{"compound": "pyrophanite (MnTiO3)", "space_group": "R-3, rhombohedral", "system": "transition: Néel", "method": "PBE force theorem, Monte Carlo", "T_N (magnetic force theorem) [K]": 120, "lab value": "Néel temperature 64 K (by magnetic susceptibility and heat capacity)"}